DFT results

At the DFT-r2SCAN level, trigonal Nb2Mo2CN3 (P3m1) (+2.4% uniaxial strain along [0001], other dimensions held) shows a DOS near E_F (about ±0.2 eV) of 0.337 states/eV per atom, a total energy per atom referenced to zero strain of 11.98 meV/atom and a uniaxial stress σ (positive in tension) of 15.27 GPa.

At the DFT-HSE06 level, rhombohedral BiGaTe3 (R3m) shows a calculated E_g of 0.00 eV.

According to DFT (LDA), orthorhombic Ir3Co (Imm2) (spins parallel) has a magnetic moment per atom of 0.46 μ_B/atom.

At the DFT (LDA) level, tetragonal Fe2CoPdNi4 (P4/mmm) (on the lattice of Fe2PtPdNi4) shows a magnetic moment per atom of 1.27 μ_B/atom.

According to DFT-HSE06, CaTl2MoWO8 (R3m) has a ΔH_f of -2.02 eV/atom.

At the r²SCAN+D3(BJ) level, monoclinic SOI2 (P2_1/m) shows an atomic volume of 30.6 A^3/atom.

At the DFT-HSE06 level, orthorhombic Zr4InBi (Cmmm) (+3% biaxial strain in the (100) plane) shows a calculated E_g of 0.00 eV.

At the SG4 level, trigonal Hf10Si6C (P-31m) shows a calculated E_g of 0.00 eV.

According to DFT (LDA), MnCo2Al4 (R-3m) (remark: doubtful: it includes the strain energy of another functional's geometry) has a ΔH_f of -0.43 eV/atom.

According to HSE06+D3, rhombohedral C3H12GaN (R3m) (at 6 GPa) has a frequency of the lowest Γ-point optical mode (negative values denote imaginary frequencies) of -241.7 1/cm.

According to SCAN0, orthorhombic Sc2Te3 (Fddd) (+1.2% shear strain between [100] and [001]) has a calculated E_g of 1.50 eV.

At the DFT-HSE06 level, Ti2ZrSiGe5 (C2) shows a DOS near E_F (about ±0.2 eV) of 0.350 states/eV per atom.

According to DFT-r2SCAN, tetragonal ZrNi5Ag2 (I4/mmm) has a R(589 nm) of 62.17 %, a RI at 589 nm of 2.731, a k at 589 nm of 3.867, a RI at 193 nm of 1.118 and a k at 193 nm of 1.858.

According to HISS, CaInSn (P63/mmc) (at 1 GPa) has a DOS near E_F (about ±0.2 eV) of 0.247 states/eV per atom.

According to DFT-PBEsol, zinc-blende FeN (F-43m) has a calculated E_g of 0.00 eV.

At the rev-vdW-DF2 level, trigonal VSn2PtS8 (P-3m1) (spins alternating (10-10) planes) shows a magnetic moment per atom of 0.00 μ_B/atom.

At the DFT-PBEsol level, tetragonal Mg2NaAlSe4 (I-42m) shows a single-crystal elastic constant C33 of 35.12 GPa, a single-crystal elastic constant C44 of 20.59 GPa, a polycrystalline Poisson's ratio ν (Hill average) of 0.366, a polycrystalline longitudinal sound velocity of 4.050 km/s, a transverse acoustic velocity v_T in polycrystalline form of 1.859 km/s and an elastic Debye temperature θ_D of 210.1 K.

According to DFT-PBEsol, monoclinic Mn3Pd5 (P2/m) has a ΔH_f of -0.21 eV/atom.

At the DFT-PBEsol level, tetragonal MnPtNi2 (P4/mmm) shows a magnetocrystalline anisotropy energy density (positive for an easy axis) of 7.999 MJ/m³, a m_L (most magnetic element) of 0.080 μB, a polycrystalline Poisson's ratio ν (Hill average) of 0.293, a polycrystalline longitudinal sound velocity of 5.285 km/s, a transverse acoustic velocity v_T in polycrystalline form of 2.859 km/s and an elastic Debye temperature θ_D of 413.9 K.

According to rev-vdW-DF2, B2 FeAl (+1.6% biaxial strain in the (111) plane) has a DOS near E_F (about ±0.2 eV) of 1.171 states/eV per atom, an average Fermi velocity of 2.996 10⁵ m/s, a spin polarisation in the vicinity of the Fermi level of -72.45 %, a highest spin moment of any atom of 0.680 μB, a total energy per atom referenced to zero strain of 7.496 meV/atom and a mean in-plane normal stress in the tension-positive convention of 6.265 GPa. Experiment gives unstrained FeAl (Pm-3m) an ordered moment of 0 μB (for Fe).

At the DFT (LDA) level, monoclinic benzene (C6H6) (P2_1/c) shows a frequency of the lowest Γ-point optical mode (negative values denote imaginary frequencies) of 44.87 1/cm.

According to MS-B86bl, hexagonal RbBaAs (P-62m) (on the lattice of KBaAs) has a calculated min. direct gap of 0.658 eV.

At the DFT-PBEsol level, SrAg6Si2 (P4/mmm) shows a ΔH_f of -0.18 eV/atom.

According to DFT-PBEsol, Co5Ir (P4/mmm) (-0.5% biaxial strain in the (001) plane) has an atomic volume of 11.0 A^3/atom.

According to DFT-PBEsol, orthorhombic Mn2C (Pnnm) has a DOS near E_F (about ±0.2 eV) of 1.213 states/eV per atom, a spin polarisation in the vicinity of the Fermi level of 39.51 % and a highest spin moment of any atom of 1.523 μB.

At the DFT-HSE06 level, rhombohedral Hg2Mg3Te5 (R3m) shows a density ρ of 5.375 g/cm^3, a mean NN distance of 2.808 Å, a length of lattice vector a of 4.609 Å, a unit-cell edge length c of 56.03 Å and an average distance from the Mg site to its 4 nearest neighbors of 2.802 Å.

According to DFT-HSE06, rhombohedral Cd2HfTiO6 (R3) (+3% uniaxial strain along [0001], other dimensions held) has a m_e* of 0.67 mₑ.

At the DFT-PBEsol level, rhombohedral GdOH (R-3m) (+1.5% biaxial strain in the (0001) plane) shows an ε_zz (z normal to the (0001) plane) of -1.042 %.

According to PET-OMat-S (machine-learned potential), orthorhombic Ni3CuAl4 (Pmmm) (remark: without LO-TO splitting) has a highest-frequency Γ mode without LO–TO splitting of 343 1/cm.

According to DFT-PBEsol, trigonal BaAlGeH (P3m1) (+1% uniaxial strain along [0001]) (remark: doubtful) has an average high-frequency dielectric constant of 15.18 and a n_avg (long-wavelength limit, mean over directions) of 3.897.

According to DFT-HSE06, monoclinic FeSbTe (P2_1/c) (+0.75% uniaxial strain along [100]) (remark: doubtful) has a m_e* of 0.95 mₑ.

According to DFT-HSE06, tetragonal UCu2Si2 (I4/mmm) (remark: doubtful: it includes the strain energy of another functional's geometry) has a ΔH_f of -0.52 eV/atom.